DFT results

* cubic OsRhAl2(1 1 0) slab (Fm-3m), 8.4 Å slab: GGA-PBEsol workfunction 4.94 eV
* orthorhombic PbCdTe2 (Pmn21): PET-OMAD-S (machine-learned potential) (remark: doubtful: it relaxed to a cell whose proportions differ from the given one's by over 8%) isotropic shear modulus μ (Hill approximation) 15.47 GPa, aggregate Young's modulus Y (VRH) 38.75 GPa
* monoclinic BiSb3Se4Te2 (Pm): PBE+D3(BJ) V/N 28.4 Å³/atom
* hexagonal Sc3CuS3TeSe (P-6): GGA-PBE mass per unit volume 2.946 g cm⁻³, mean nearest-neighbour (NN) spacing 2.397 Å, unit-cell parameter a 8.874 Å, c-axis lattice parameter 4.142 Å, average nearest-neighbor distance around Se (CN = 3) 2.624 Å, average nearest-neighbor distance around Te (CN = 3) 2.870 Å
* Pt4S4TeSe3, gallium on the platinum site (Ga_{Pt}) (next to 3 S and 3 Se) in a sheet, dopant: Ga, 8.33%: HSE03 (remark: doubtful: the cells may be in different spin or electronic states, so their differences needn't come from the stated change) valence band maximum below the vacuum level 6.58 eV
* calcite-type FeBO3 (R-3c): GGA-PBEsol maximum site-projected spin moment 3.804 Bohr magnetons [experiment: ordered moment = 4.7 μB (for Fe, at 77 K)]
* rhombohedral Ti4CN3 (R-3m): GGA-PBE N(E) within ~0.2 eV of EF 0.371 states/eV per atom
* orthorhombic BaSrTiVO6 (Pmmm): PET-OMat-S (machine-learned potential) Γ-point frequency of the computational cell's topmost phonon branch 671.4 cm⁻¹
* monoclinic ordered RuGe0.5Si0.5(1 0 0) slab (P21), 4.8 Å slab: GGA-PBE (remark: doubtful: it includes the strain energy of another functional's geometry) surface energy γ 1.63 J/m^2
* InGaSSe (R3m), sheet, 2 layers: revPBE computed band gap Eg 1.26 eV
* monoclinic Zn4S2SeTe (Cm): PET-MAD-S 1.6+D3(BJ) (machine-learned potential) formation energy from the elements -0.85 eV/atom
* rhombohedral ordered In0.5Al0.5Sb (R3m), sulfur on the antimony site (S_{Sb}) (next to 3 Al and 1 In), sublattice concentration 1/14: PET-MAD-S 1.6 (machine-learned potential) substitution energy E_sub -0.26 eV
* trigonal ZrTi2N3(10-10) slab (P-3m1), 10.6 Å slab: PET-OMAD-S (machine-learned potential) surface energy γ 2.94 J/m^2
* trigonal Al5GaN6(10-10) slab (P31m), 4.7 Å slab: GGA-PBEsol mean nearest-neighbour (NN) spacing 1.831 Å, slab thickness between the outermost nuclei 3.234 Å, closest atom–atom distance 1.795 Å
* cubic CoSbS (P213), chlorine on the sulfur site (Cl_{S}), sublattice concentration 1/8: GGA-PBEsol computed largest eigenvalue gap in the neighborhood of the Fermi level 0.374 eV, computed electronic gap between occupied and empty levels 0.000 eV [experiment: undoped CoSbS (pararammelsbergite type, Pbca): band gap = 0.5 eV (thermal gap, from data above 600 K, resistivity vs temperature)]
* cubic Laves phase YAl2, tin on the aluminum site (Sn_{Al}), sublattice concentration 1/16: revTPSS (remark: doubtful: it includes the strain energy of another functional's geometry) substitution energy E_sub -0.19 eV